* tetragonal MnNi2 in I41/amd: r2SCAN (remark: the magnetic order is undecided) largest site-resolved magnetic moment 3.56 μB, μ0M 1.65 T, absolute value of the spin polarization at EF 35 %, magnetic energy difference ΔE = E_other − EFM (lowest-energy other order) 2 meV per magnetic atom
* rhombohedral Lu5Co2B6 in R-3m: r2SCAN ratio of the two largest principal plasma energies (smaller/larger) 1, integrated solar absorptance A_sol of an optically flat surface 52 %, luminous transmittance in daylight (10 nm film) 21 %, plasmonic quality factor −ε1/ε2 at 633 nm 0.00, reflectance at 633 nm 43 %, reflectance difference between polarizations at 633 nm 2 points
* Sr2Ca2P2O in I4/mmm: Boltzmann equation in r²SCAN off-diagonal fraction κOD/κL at 300 K (BTE, r2SCAN) 5.19 %, highest-to-lowest directional ratio of lattice thermal conductivity κl at 300 K obtained by solving the BTE with r2SCAN force constants 1.21, minimum over directions of the lattice thermal conductivity κl at 300 K from r2SCAN Boltzmann transport 3.62 W/(m K), mean ratio of phonon line width to phonon frequency at 300 K (DFT-BTE, r2SCAN) 2.80 %, mean phonon thermal conductivity at 300 K calculated with the r2SCAN functional 4.13 W/(m K)
* monoclinic Co(NO3)2·2H2O in P21/c: r²SCAN+U+rVV10 modulus of rigidity (G) 18 GPa, Young's modulus E 44 GPa
* rhombohedral TiCo4Al3(0001) surface in R-3m: r2SCAN E_surf 2.53 J/m²
* β-PbTeO3: derived from AMSET without the carriers' screening of phonons (r²SCAN's bands fitted to HSE06's, with spin-orbit coupling), and from the phonons' Boltzmann equation (r²SCAN+rVV10) ZT_max (p-type, T = 900 K, κph scaled from 300 K) 0.407
* TaRu2 in I4/mmm: r²SCAN+rVV10, with independent particles extinction coefficient κ of the film at a wavelength of 365 nm 4.23, film refractive index at 365 nm 3.07
* tetragonal CaCd4Te5 in I-4m2: r²SCAN+rVV10 total magnetic moment per atom 0.00 μB/atom
* monoclinic BaRhCd(001) surface in C2/m: r2SCAN vacuum work function 1.93 eV
* MnSb4O12 in P1: r²SCAN+U, Reuss's bound at 300 K Reuss-averaged bulk modulus at 300 K from r2SCAN with a Hubbard U correction 118.8 GPa
* rhombohedral RbLi6NbO6 in R-3m: HSE06 BTE-calculated κ_latt in the direction of easiest heat flow at 300 K (DFT-HSE06) 6.81 W/(m K)
* CsCu4Se3 in P4/mmm: r2SCAN current spin polarization P (majority minus minority) 0.00 %, lowest plasma frequency ωp along any direction 0.89 eV, ħω_p (largest principal component) 2.49 eV, product of bulk resistivity and electron mean free path 33.4 10⁻¹⁶ Ω m², ρ0λ along the optimal transport axis 24.3 10⁻¹⁶ Ω m², (ρλ)_max (worst axis) 131.2 10⁻¹⁶ Ω m²
* IrSbS in Pca21: BSE on r²SCAN linear dichroism in S K-edge XAS 0.06 Mb, BSE core-exciton binding energy of the first S K-edge peak -0.6 eV
* rhombohedral CdGa4Sb4S in R3m: HSE06 volume per atom 28.3 Å³ per atom
* monoclinic Ba5Pd2Au5 in C2/m: r2SCAN ratio of the two largest principal plasma energies (smaller/larger) 0.91, integrated solar absorptance A_sol of an optically flat surface 52 %, luminous transmittance in daylight (10 nm film) 45 %, plasmonic quality factor −ε1/ε2 at 633 nm 0.08, reflectance at 633 nm 43 %, reflectance difference between polarizations at 633 nm 21 points
* hexagonal Zr6OsSb2 in P-62m: r2SCAN D_calc 8.27 g cm⁻³, E_hull (compound itself excluded from the hull) -7 meV atom⁻¹, E_coh 5.91 eV per atom, N(EF) 0.92 per eV per atom
* rhombohedral MnSn(BO3)2 in R-3: r2SCAN volume per atom 10.1 Å³ per atom; vs lab value: volume = 10.15 Å³/atom (diffraction)
* orthorhombic Li3Ag in Pmmn: r2SCAN current spin polarization P (majority minus minority) 0.00 %, lowest plasma frequency ωp along any direction 5.83 eV, ħω_p (largest principal component) 6.08 eV, product of bulk resistivity and electron mean free path 11.9 10⁻¹⁶ Ω m², ρ0λ along the optimal transport axis 11.7 10⁻¹⁶ Ω m², (ρλ)_max (worst axis) 12.2 10⁻¹⁶ Ω m²
* spinel ZnIn2O4 in Fd-3m: HSE06 BTE-calculated κ_latt in the direction of easiest heat flow at 300 K (DFT-HSE06) 17.09 W/(m K)
* Ag2SiSeS2 in Cmc21: HSE06+D3 volume per atom 21.7 Å³ per atom
* monoclinic ordered In0.125Al0.875N in Cm: r2SCAN bulk modulus B 199 GPa
* Pd9ZnSb2 in P4/mmm: r2SCAN total magnetic moment per atom 0.00 μB/atom
* hexagonal LuZn3P3 in P63/mmc: HSE06, of the electrons alone, at long wavelengths optical birefringence 0.016, optical refractive index 3.258
* GaAsSe in Pnma: HSE06 theoretical band gap 1.71 eV